Formula	Symmetry	System	measured	Functional	Remark	Top optical phonon [cm-1]
CuAu-ordered copper indium sulfide	-	+0.5% biaxial strain in the (001) plane	unstrained CuInS2 (I-42d): highest zone-centre phonon = 328 cm⁻¹ (infrared spectroscopy)	hybrid DFT (HSE06)	without LO-TO splitting	306
Co2C (dicobalt carbide)	Pnnm, no. 58	+2.4% uniaxial strain along [100], other dimensions held	-	hybrid DFT (HSE06)	without LO-TO splitting	649
Be2STe3Zn2	P-4m2, no. 115	-	-	DFT (PBEsol)	without LO-TO splitting	490
CuLaLu2	P4mm, no. 99	-	-	DFT (PBEsol)	without LO-TO splitting	128
PRb2SbSn2	P3m1, no. 156	-	-	DFT (LDA)	without LO-TO splitting	276
As2ClLuO4	P4/mmm, no. 123	-	-	DFT (PBEsol)	without LO-TO splitting	567
Al3Ga3Ni4Ta2	I4/mmm, no. 139	-	-	DFT (PBEsol)	without LO-TO splitting	329
As2In5P2Sb	R3m, no. 160	-	-	DFT (r2SCAN)	without LO-TO splitting	320